First-principles data

Compound	Space group	Case	Method	Result	experiment
orthorhombic GaS6Y3	Cmc21	-	r2SCAN	magnetic moment per atom 0.0 Bohr magnetons per atom	-
Ti6AlGe	P4/mmm	-	r2SCAN	formation energy -0.3 eV atom⁻¹	-
tetragonal F7RbSc2	P4/mmm	-	r2SCAN	V/N 17 Å³/atom	-
tetragonal O2RbSc	I-42d	-	HSE06	V/N 19 Å³/atom	O2RbSc (P63/mmc): volume = 14.63 Å³/atom (diffraction)
rhombohedral BiCu3S3	R3c	-	HSE06	calculated VBM–CBM gap 1.7 eV	BiCu3S3 (P212121): optical gap = 1.4 eV (direct forbidden Tauc fit, optical absorption)
tetragonal BaCrF5Fr	I4/mmm	-	r2SCAN+U+rVV10	magnetic moment per atom 0.0 Bohr magnetons per atom	-
Li3Ir2Si6	P3m1	-	r2SCAN	formation energy -0.4 eV atom⁻¹	-
tetragonal Co2GaNi	I-4m2	-	PBE	formation energy -0.1 eV atom⁻¹	-
monoclinic Co6Ge	C2/m	-	r2SCAN	V/N 11 Å³/atom	-
pyrite-type MnTe2	Pa-3	-	r2SCAN	formation energy -0.4 eV atom⁻¹	formation enthalpy = -30 kcal/mol (298 K)
monoclinic S7Te2	C2	-	r2SCAN+rVV10	V/N 27 Å³/atom	-
monoclinic CoGe2O6Sr	C2/c	-	r2SCAN+U	calculated min. direct gap 2.77 eV	-
TlAuCl2	I4/mcm	-	r2SCAN	density 6.91 g cm⁻³; energy relative to the most stable decomposition products 20 meV per atom; cohesion energy 2.78 eV atom⁻¹	-
tetragonal Mn2Pd	I4/mmm	-	PBE	formation energy -0.1 eV atom⁻¹	-
tetragonal Br4CuGa	I-4	-	PBE	magnetic moment per atom 0.0 Bohr magnetons per atom	-
Os3C5O5Br7	P1	-	r2SCAN+rVV10	V/N 22 Å³/atom	-
tetragonal Mg4Sb3Tl	P4/mmm	-	r2SCAN	density 4.65 g cm⁻³; energy relative to the most stable decomposition products 42 meV per atom; cohesion energy 2.46 eV atom⁻¹	-
monoclinic BC4CoN4	C2/c	-	PBEsol	V/N 13 Å³/atom	-
tetragonal Ag2HgS4Si	I-42m	-	r2SCAN	magnetic moment per atom 0.0 Bohr magnetons per atom	-
rhombohedral rubidium lead bromide	R-3	-	r2SCAN	density 4.24 g cm⁻³; energy relative to the most stable decomposition products 25 meV per atom; cohesion energy 2.95 eV atom⁻¹	-
orthorhombic MnRh	Pbcm	-	PBE	magnetic moment per atom 0.0 Bohr magnetons per atom	-
monoclinic BeLi3Mn2P3	Cm	-	r2SCAN+rVV10	calculated min. direct gap 0.99 eV	-
hexagonal BRhU	P63/mmc	-	PBE	magnetic moment per atom 0.0 Bohr magnetons per atom	-
tetragonal F2LiLuO	P4/nmm	-	r2SCAN	V/N 11 Å³/atom	-
monoclinic lithium carbonate	C2	-	r2SCAN	magnetic moment per atom 0.0 Bohr magnetons per atom	-
tetragonal calcium tungstate	I41/amd	-	r2SCAN	calculated VBM–CBM gap 4.9 eV	-
Ra3As2S8	C2/c	-	r2SCAN	r2SCAN high-frequency relative permittivity 4.86	-
monoclinic CuLa2O6Ti	P2/m	-	r2SCAN+U	maximum magnetic moment on an individual atom 0.59 μ_B; magnetic polarization J 0.00 T; lowest energy among non-FM spin configurations, referenced to FM -129 meV per magnetic atom	-
cubic Al3I13Na4	P-43m	-	PBE	calculated min. direct gap 3.17 eV	-
Tl3BaCl5	I4/mmm	-	DD-RSH-CAM with spin-orbit coupling	calculated VBM–CBM gap 4.4 eV	-
tetragonal Ba2BiO6Ta	I4/m	-	r2SCAN	magnetic moment per atom 0.0 Bohr magnetons per atom	-
rhombohedral Cs5IPtSe	R3m	spin-paired calculation	r2SCAN	calculated min. direct gap 2.26 eV	-